| Crystal | Symmetry | Functional | Result | observed |
|---|---|---|---|---|
| L10 GaMn | P4/mmm, tetragonal | r2SCAN meta-GGA | magnetic moment 0.00 μB per atom | - |
| NO2Si | R3, rhombohedral | r²SCAN, at 0 K, by one route | spontaneous polarisation 0.2 μC/cm² | - |
| Be3Sc2F12 | P213 | PBE0 | calculated band gap 10.24 eV | - |
| inverse spinel CuFe2O4 | Imma, orthorhombic | r2SCAN meta-GGA | volume 10.5 Å³ per atom | - |
| BaP7 | P-1, triclinic | r²SCAN+rVV10 | magnetic moment 0.00 μB per atom | - |
| CoLi8O6 | P6_3cm, hexagonal | r2SCAN meta-GGA | volume 9.3 Å³ per atom | - |
| Te3Tl4Zn | Iba2, orthorhombic | r²SCAN+rVV10 | density 8.15 g/cm³; cohesive energy 2.67 eV/atom | - |
| FeH | Fm-3m | r2SCAN meta-GGA | largest atomic moment 2.48 μB; magnetisation 2.18 T; size of the spin polarisation at Fermi level 59 %; lead of parallel spins over the best other order 52 meV per magnetic atom | FeH (P63/mmc): ordered moment 2.2 μB (powder, for Fe); FeH (ε' (double hcp), P63/mmc): saturation moment per atom 1.1 μB (0 K, approximate, x about 1) |